Simulation summary

According to BEEF-vdW, ZnLaLuSiO6 (R3) has a formation enthalpy of -2.84 eV/atom.

According to r2SCAN+D3(BJ), ReMoS4 (Amm2) has a formation enthalpy of -0.75 eV/atom.

At the BEEF-vdW level, orthorhombic Ag2ZnIn (Cmmm) shows a formation enthalpy of 0.05 eV/atom.

At the DFT (PBEsol) level, trigonal Mg5HgS2Te4 (P3m1) shows a formation enthalpy of -0.86 eV/atom.

At the DFT (r2SCAN) level, tetragonal In2Al2SbAs3 (P-4m2) shows a formation enthalpy of -0.42 eV/atom.

According to SOGGA11, tetragonal AuAgCu (I4mm) has a formation enthalpy of -0.02 eV/atom.

At the optPBE-vdW level, orthorhombic TaMoAs2 (Imm2) shows a formation enthalpy of -0.31 eV/atom.

According to DFT (PBEsol), hexagonal MgAg6Al (P-6m2) has a formation enthalpy of -0.13 eV/atom.

At the DFT (PBEsol) level, Al3B2NP4 (R3m) shows a formation enthalpy of -0.38 eV/atom.

At the DFT (PBEsol) level, tetragonal PdAu3 (I4/mmm) shows a formation enthalpy of -0.08 eV/atom. Measurements on PdAu3 (alloy, Fm-3m) find a formation enthalpy of -32 kJ/mol (298 K, direct reaction calorimetry).

According to DFT (PBEsol), cubic Sr2InTaO6 (Fm-3m) has a formation enthalpy of -2.72 eV/atom.

According to rVV10, trigonal VTaCSe2 (P3m1) has a formation enthalpy of -0.66 eV/atom.